Calculated properties

Cs3RbMg2Pb2 in Pm by r2SCAN meta-GGA -> volume per atom 48 Å^3/atom
Ba(C2H2O4)(C2O4)·2H2O in No. 15 by r2SCAN+rVV10 -> volume per atom 10 Å^3/atom
Eu3BN3 in No. 123 by r2SCAN meta-GGA -> volume per atom 16 Å^3/atom
Cu2OF2 in No. 70 by r2SCAN meta-GGA -> volume per atom 15 Å^3/atom
DyAuIn in P-62m by r2SCAN meta-GGA -> volume per atom 23 Å^3/atom; vs measured: volume = 22.18 Å³/atom (diffraction)
Ni21InB20 in No. 221 by r2SCAN meta-GGA -> volume per atom 9 Å^3/atom; vs measured: volume = 8.79 Å³/atom (293 K, diffraction)
Pt6AgIn8 in R-3 by r2SCAN meta-GGA -> volume per atom 20 Å^3/atom
Pd3Pt3Ga2 in No. 47 by r2SCAN meta-GGA -> volume per atom 15 Å^3/atom
LiPaCSe in R-3m by r2SCAN meta-GGA -> volume per atom 18 Å^3/atom
Mg3Ag4 in No. 139 by r2SCAN meta-GGA -> volume per atom 18 Å^3/atom
La2IrPt3Al4 in No. 115 by r2SCAN meta-GGA -> volume per atom 19 Å^3/atom
CaMg2Ag in P4/nmm by r2SCAN meta-GGA -> volume per atom 25 Å^3/atom
Sm6TcO12 in No. 148 by r2SCAN meta-GGA -> volume per atom 14 Å^3/atom
La5Au2In in I4/mcm by r2SCAN meta-GGA -> volume per atom 31 Å^3/atom
Ba2Cu2FeF11 in No. 145 by r2SCAN+U -> volume per atom 14 Å^3/atom
C14H12CuN2O10 in No. 2 by r2SCAN+rVV10 -> volume per atom 9 Å^3/atom
ZnNiFe4O8 in R3m by r2SCAN+U -> volume per atom 11 Å^3/atom
SrFeO2Cl in No. 12 by r2SCAN+U -> volume per atom 18 Å^3/atom
Ba2SrIn in No. 123 by r2SCAN meta-GGA -> volume per atom 50 Å^3/atom
BaCrCdH6 in P-6m2 by r2SCAN meta-GGA -> volume per atom 12 Å^3/atom
BaMg2PtGe in No. 107 by r2SCAN meta-GGA -> volume per atom 24 Å^3/atom
NaMgScCl6 in P-31c by r2SCAN+rVV10 -> volume per atom 24 Å^3/atom
Pd6Pt3Ga in No. 11 by r2SCAN meta-GGA -> volume per atom 15 Å^3/atom
La2Sn3Bi3 in No. 47 by r2SCAN+rVV10 -> volume per atom 29 Å^3/atom